Li2Ga (P-62m) / DFT (PBEsol) (remark: doubtful) / volume 16 Å³ per atom [lab value: Li2Ga (Cmcm): volume = 15.83 Å³/atom (diffraction)]